First-principles data

vdW-DF-cx predicts that hexagonal close-packed zinc metal (at 6 GPa) has a V/N of 13.1 Å³/atom. Measurements on Zn (P63/mmc) at ambient pressure find a volume of 15.21 Å³/atom (diffraction).

r²SCAN gives PbRuO3 in Pm-3m a V/N of 12.4 Å³/atom.

PBE gives Ag4SbAs in P4mm a V/N of 20.4 Å³/atom.

WC gives zincblende cadmium(II) telluride (-4.5% uniaxial strain along [111]) a V/N of 33.3 Å³/atom. In experiments on unstrained CdTe (F-43m), the volume is 34.01 Å³/atom (diffraction).

PBE gives MgLa2O4 in No. 139 (+0.8% biaxial strain in the (001) plane) a V/N of 14.0 Å³/atom.

MACE-MPA-0 (machine-learned potential) gives Ba2ZrTiO6 in No. 123 (started as P4/mmm) a V/N of 14.3 Å³/atom.

r²SCAN gives RuCoSi4 in No. 123 (at 8 GPa) a V/N of 13.1 Å³/atom.

revPBE+D3(BJ) gives Ga6AlP7 in R3m a V/N of 19.9 Å³/atom.

PBEsol predicts that C40 TiSi2 in P6222 has a V/N of 13.8 Å³/atom. Measurements on TiSi2 (Fddd) find a volume of 14.14 Å³/atom (diffraction).

CHGNet 0.3.0 (machine-learned potential) predicts that ordered Sn0.5Ge0.5O2 in No. 65 (+2% biaxial strain in the (001) plane) has a V/N of 11.4 Å³/atom.

MACE-MPA-0 (machine-learned potential) predicts that CaTiO2S in P3m1 has a V/N of 14.2 Å³/atom.

PBEsol predicts that Cs2LiBiCl6 in No. 123 has a V/N of 30.9 Å³/atom.

PET-OMat-S (machine-learned potential) predicts that LiFe6Ge4 in No. 166 has a V/N of 12.9 Å³/atom. Measurements on it find a volume of 13.13 Å³/atom (diffraction).

PBEsol gives In2AlP3 in P3m1 a V/N of 23.7 Å³/atom.

PBE+D3(BJ) predicts that ZnGeN2 in P-6m2 has a V/N of 12.9 Å³/atom. Experimentally, ZnGeN2 (Pna21) has a volume of 11.40 Å³/atom (diffraction).

PBE predicts that cubic perovskite cesium lead tribromide has a V/N of 43.3 Å³/atom. Experimentally, it has a volume of 40.45 Å³/atom (diffraction).